First-principles data

Compound & Symmetry & Case & expt. & Functional & Result \\
\hline
PbGeO3 & Pm-3m & +1% uniaxial strain along [001] & - & PBEsol+D3 & elastic strain energy 0.738 meV per atom; uniaxial stress σ (positive in tension) 2.241 GPa \\
AlGaAsP & Pmm2 & under biaxial strain of -1.2% in the (010) plane & - & PBE & hole conductivity effective mass (directional harmonic mean) 0.216 m_0; elastic strain energy 3.238 meV per atom; average of the two in-plane principal stresses (tension taken as positive) -1.936 GPa \\
Cd & R$\bar{3}$m & - & - & PBEsol & average DOS within approximately ±0.2 eV of the Fermi level 0.359 states/eV per atom; energy with respect to the hexagonal close-packed structure 16.45 meV per atom \\
L12 LaPd$_{3}$ & Pm$\bar{3}$m & - & volume = 18.98 Å³/atom (diffraction) & PBEsol & average volume per atom 18.0 Å3/atom \\
Mg2HgZnO4 & P4/mmm & - & - & r2SCAN & average DOS within approximately ±0.2 eV of the Fermi level 0.085 states/eV per atom \\
YAlGa$_{2}$N$_{4}$ & I$\bar{4}$ & uniaxially strained by +1.6% along [001] & - & PET-OMAD-S (machine-learned potential) & average volume per atom 12.6 Å3/atom \\
ordered Ga$_{0.8}$Al$_{0.2}$P & I$\bar{4}$ & - & - & PBE & formation energy from the elements -0.46 eV per atom \\
ordered AlAs$_{0.5}$Sb$_{0.5}$ & P$\bar{4}$m2 & - & - & PBE & bulk modulus 57 GPa \\